Computed values

Within DFT-PBE, a (001) slab of TiRuSi (space group Pnma, #62) (3.6 Å film) is found to have a mean distance to the closest neighbouring atom of 2.426 Å, a film thickness (nucleus to nucleus) of 2.343 Å and a shortest interatomic distance of 2.382 Å.
Within PET-OMat-S (machine-learned potential), Al-site Zn (ZnAl) (site 1 of 3) in GaAl$_3$O$_6$ (space group R3, #146) (1 in 12) is found to have a substitution energy E$_{sub}$ of 5.35 eV.
PtNi5 (space group Pmmm) was studied in DFT-PBE, where its magnetic moment equals 0.60 μ_B/atom.
Within SevenNet-l3i5 (machine-learned potential), a neutral As-on-In antisite (AsIn) in CuPt-type InGaAs$_2$ (28-atom cell, from the pure elements) is found to have a defect formation enthalpy ΔH$_f$ of 0.86 eV.
Experiment gives KBe2BO3F2 (R32) an optical gap of 9.7 eV (7 K, lowest). KBBF (KBe$_2$BO$_3$F$_2$) was studied in HSE06+D3(BJ), where its calculated largest energy gap near the Fermi level equals 7.801 eV and its calculated gap between the highest occupied and lowest unoccupied levels equals 7.801 eV.
In4Sb2AsP (space group P-42m) was studied in DFT-PBEsol (remark: doubtful: it includes the strain energy of another functional's geometry), where its E$_{mix}$ (ref. In$_4$AsP$_3$ and In$_4$Sb$_3$As, both P$\bar{4}$3m) equals 24.09 meV atom⁻¹.
Te-site Cl (ClTe) (site 1 of 2) in W$_4$S$_3$Se$_3$Te$_2$ (space group P3m1, #156) (1 in 6) was studied in r²SCANh (remark: doubtful), where its M$_{tot}$ per cell equals 0.500 μB and its maximum local spin moment equals 0.112 μB.
Zr2Rh2BiSb (space group R3m) was studied in PET-MAD-S 1.6 (machine-learned potential), where its lowest zone-center optical phonon frequency (negative if imaginary) equals 80.67 1/cm.
Within rev-vdW-DF2, SnGeSSe (space group P2$_1$/m, #11) (remark: without LO-TO splitting) is found to have a highest Γ-point phonon frequency of 268 1/cm.
Within HSE06@PBE, GaAl$_4$P$_5$ (space group Cm, #8) is found to have a calculated largest energy gap near the Fermi level of 2.239 eV and a calculated gap between the highest occupied and lowest unoccupied levels of 2.239 eV.
Within DFT-PBEsol, a (010) slab of Ag$_2$CuSn (space group Pm, #6) (11.5 Å film) is found to have a workfunction of 4.55 eV.
Within DFT-PBE, LaYO$_3$ (space group P3m1, #156) is found to have an average volume per atom of 15.2 Å^3/atom.
Within DFT-PBEsol, Mo substituting for Fe in Ni3Fe (space group I4/mmm) (1 in 8) is found to have a unit cell dimension a of 3.495 Å, a lattice constant c of 7.001 Å, an average distance from the dopant site to its 12 nearest neighbors of 2.492 Å and a per-atom volume change ΔV/V$_0$ of 0.977 %.
Within DFT (LDA), a neutral missing Ag atom (VAg) in AgGaO$_2$ (space group P3m1, #156) (36-atom cell) is found to have an average outward displacement of the defect's nearest neighbors of -0.054 Å and a maximum host-atom displacement Δr$_{max}$ of 0.130 Å.
A nanosheet of InGaSe$_2$ (space group P3m1, #156) (2 layers) was studied in DFT-r2SCAN, where its ionization potential (IP) equals 5.94 eV.
Pb-site Ga (GaPb) in tetragonal PbTiO$_3$ (1 in 6) was studied in DFT-PBEsol, where its substitution energy E$_{sub}$ equals 0.98 eV.